Simulation summary

* cubic zirconium vanadium oxide (Zr₃VO₈) (#221), under 2 GPa: LDA calculated band gap 0.00 eV
* rutile (TiO₂), sheared by +5.4% between the [110] and [001] axes: HSE06 calculated band gap 3.27 eV; vs experiment: unstrained TiO2 (rutile, P42/mnm): band gap 3.0 eV (direct)
* TiSSe, ultrathin sheet, lattice fixed to that of ZrSSe: r2SCAN calculated band gap 0.47 eV
* GeBi₂Te₄, ultrathin sheet, -0.5% equibiaxial in-plane strain: HSE06 calculated band gap 0.74 eV
* GeScBiTe4 (I-4m2): WC calculated band gap 0.00 eV
* zinc-blende ZnS (#216): GW (G0W0 from PBE) calculated band gap 3.37 eV; vs experiment: band gap 3.54 eV (sphalerite, 298 K)
* cubic AlAs, +0.8% (110) biaxial strain: PBE0@PBE calculated band gap 2.67 eV; vs experiment: unstrained AlAs (F-43m): band gap 2.15 eV (300 K)
* hcp Ag, -1.5% (112̄0) biaxial strain: PBEsol calculated band gap 0.00 eV; vs experiment: unstrained Ag (Fm-3m): band gap 0 eV (a metal, no gap)
* PbSi5 (P3m1), +2.4% uniaxial strain along [0001]: PBE calculated band gap 0.00 eV
* orthorhombic bismuth tungsten oxide (Bi₂WO₆) (#64): PBEsol calculated band gap 0.63 eV
* stannite Cu₂ZnSnSe₄, -0.8% (110) biaxial strain: PBEsol calculated band gap 0.00 eV; vs experiment: unstrained Cu2ZnSnSe4 (I-4): band gap 1.0 eV (direct)
* beta-LiAsSe₂: r2SCAN calculated band gap 0.55 eV; vs experiment: band gap 1.11 eV (powder)
* Cu2GaAlO4 (P-3m1), +3.6% biaxial strain in the (10-10) plane: PBEsol calculated band gap 0.95 eV; vs experiment: unstrained CuAl0.5Ga0.5O2 (alloy, R-3m): band gap 2.84 eV (optical absorption)
* trigonal GeSi₅C₆ (#156), lattice fixed to that of SnSi₅C₆: HSE06@PBE calculated band gap 2.59 eV
* monoclinic Zn₄SSeTe₂ (#6): PBEsol calculated band gap 0.28 eV
* rhombohedral indium gallium nitride (InGa₂N₃) (#146), +2.4% (0001) biaxial strain: PBE0@PBE calculated band gap 2.24 eV
* monoclinic cobalt platinum nickel silicide (CoPt₂NiSi₄) (#6), uniaxial strain ε = -3% along [001]: WC calculated band gap 0.00 eV
* rhombohedral gold carbide (Au₄C₃) (#166): PBE+D3 calculated band gap 0.00 eV
* defect stannite ZnIn₂Se₄: HSE06@PBE calculated band gap 1.56 eV; vs experiment: ZnIn2Se4 (I-42m): band gap 1.82 eV (film, 293 K, optical absorption)
* LiTaO3 (Pm-3m): GW (G0W0 from PBE) calculated band gap 3.51 eV; vs experiment: LiTaO3 (R3c): band gap 4.7 eV
* La2Ni8GaCu (P-6m2): r2SCAN calculated band gap 0.00 eV
* trigonal Al₂InGa₃N₃As₃ (#157): PBEsol calculated band gap 0.00 eV
* cubic BaSnO₃, uniaxial strain ε = +1.5% along [110]: HSE06 calculated band gap 2.44 eV; vs experiment: unstrained BaSnO3 (cubic perovskite, Pm-3m): band gap 2.95 eV (single crystal, optical transmission)
* orthorhombic tungsten molybdenum oxide (W₃MoO₁₂) (#25), +0.75% (001) biaxial strain: HSE06@PBE calculated band gap 1.95 eV